* SnNiKO4 (space group Pnma, No. 62): r²SCAN net moment 0.0 μB per atom
* NiPdPt2Co2 (space group C2/m, No. 12), +0.5% (001) biaxial strain: BLYP net moment 0.9 μB per atom
* Al2NiTa (space group I-4m2, No. 119), -4.5% strain along [001], no Poisson relaxation: EAM (force field) (remark: doubtful: it relaxed to a cell whose proportions differ from the given one's by over 8%) energy relative to the unstrained cell 16.60 meV/atom, uniaxial stress, positive in tension -8.078 GPa
* MoWTe4 (space group Pmmn, No. 59), uniaxially strained by +0.75% along [001]: rVV10 (remark: doubtful) mean electron mass 0.55 electron masses
* AlIn5N6 (space group Cm, No. 8): BLYP volume 16 Å³ per atom
* HgZnI4 (space group P-4m2, No. 115): PBE0 calculated smallest direct gap 3.172 eV
* AlGa3In2N6 (space group P3m1, No. 156), under biaxial strain of +1.6% in the (11-20) plane, other dimensions fixed: PBE hole mass (harmonic mean over directions) 0.292 m_e, energy relative to the unstrained cell 7.161 meV/atom, mean in-plane stress, positive in tension 5.532 GPa
* Ti2Si3C5 (space group R3m, No. 160), uniaxially strained by -0.8% along [1-100]: r²SCAN lattice constant a 3.153 Å, lattice constant c 39.45 Å, density 3.505 g/cm³, mean distance to the nearest neighbour 1.919 Å, shortest distance from C to its first shell of neighbours 1.861 Å, longest distance from C to its first shell of neighbours 2.092 Å
* zinc-blende SiC, under biaxial strain of +3% in the (111) plane, other dimensions fixed: GW (G₀W₀@PBE) calculated smallest direct gap 5.297 eV [experiment: unstrained SiC (cubic, F-43m): smallest direct gap 6.0 eV (300 K)]
* BaFeF4 (space group Cmc21), spins alternating (001) planes: PBE density 4.674 g/cm³, mean distance to the nearest neighbour 2.151 Å [experiment: BaFeF4 (Cmc21): density 4.74 g/cm³]
* AlN, using the GaN cell parameters: PET-MAD-S 1.6 (machine-learned potential) bulk modulus 144 GPa [experiment: unstrained AlN (P63mc): bulk modulus 211 GPa]
* CuPt-ordered Ga2PAs (space group R3m): MACE-MPA-0 (machine-learned potential) elastic constant C44 36.55 GPa, Poisson's ratio (Hill average) 0.271, Vickers hardness (empirical estimate) 6.081 GPa, longitudinal speed of sound in a polycrystal 5.287 km/s, transverse speed of sound in a polycrystal 2.963 km/s, elastic Debye temperature 349.3 K
* TiSrO3 (space group P4mm, No. 99): PW91 calculated smallest direct gap 2.311 eV [experiment: TiSrO3 (Pm-3m): smallest direct gap 3.74 eV (photoelectrolysis quantum efficiency)]
* t-Te: PBE+D3(BJ) bulk modulus 37 GPa [experiment: bulk modulus 23.3 GPa (298 K)]
* PbAs2S4 (space group Pnma, No. 62), under biaxial strain of +1.5% in the (010) plane, other dimensions fixed: PBE energy relative to the unstrained cell 0.788 meV/atom, mean in-plane stress, positive in tension 0.448 GPa
* WMo3Se3Te5 (space group Pm), +1.5% biaxial strain in the (001) plane: LDA density of states within about 0.4 eV of the Fermi level 0.342 states/eV per atom
* TiZrSrBaO6 (space group Pmm2, No. 25), uniaxially strained by +1.5% along [001]: rigid-ion Morse (force field) (remark: doubtful) energy relative to the unstrained cell 2.426 meV/atom, uniaxial stress, positive in tension 3.740 GPa
* Ti4C3N (space group R-3m, No. 166), +0.75% (0001) biaxial strain: PBEsol volume 10 Å³ per atom
* GaN, under biaxial strain of +4.5% in the (0001) plane, other dimensions fixed: LDA energy relative to the unstrained cell 62.91 meV/atom, mean in-plane stress, positive in tension 18.01 GPa
* bcc Fe (space group Im-3m): AM05 density of states within about 0.2 eV of the Fermi level 0.934 states/eV per atom, mean Fermi velocity 4.137 10⁵ m/s, spin polarisation near the Fermi level 46.09 %, shear modulus (Hill average) 99.49 GPa, Young's modulus (Hill average) 258.7 GPa, elastic constant C11 306.7 GPa [experiment: shear modulus 81.4 GPa (polycrystal, 293 K, soft), Young's modulus 212 GPa (polycrystal, 293 K, flexural resonance), C11 233 GPa (α, single crystal)]
* cubic double perovskite Pb2ScSbO6, -1.5% (111) biaxial strain: PBE (remark: doubtful: the cells may differ in a second way, such as a distortion that only some of them made, so their differences needn't come from the stated change) lattice constant a 8.164 Å, density 8.273 g/cm³, mean distance to the nearest neighbour 2.147 Å, shortest distance from Sb to its first shell of neighbours 1.996 Å, longest distance from Sb to its first shell of neighbours 1.996 Å, strain normal to the (111) plane 1.944 % [experiment: unstrained Pb2ScSbO6 (double perovskite, Fm-3m): a = 8.105 Å]
* Zr2HfCo6Si6 (space group C2/m, No. 12), -0.8% (001) biaxial strain: PBEsol density of states within about 0.4 eV of the Fermi level 0.549 states/eV per atom, energy relative to the unstrained cell 2.145 meV/atom, mean in-plane stress, positive in tension -3.353 GPa
* CaMgO2 (space group R-3m, No. 166): PBEsol volume 11 Å³ per atom
* AlScYN3 (space group Pmmm, No. 47): PBE lattice constant a 3.177 Å, lattice constant b 4.663 Å, lattice constant c 9.548 Å, density 4.763 g/cm³, mean distance to the nearest neighbour 2.195 Å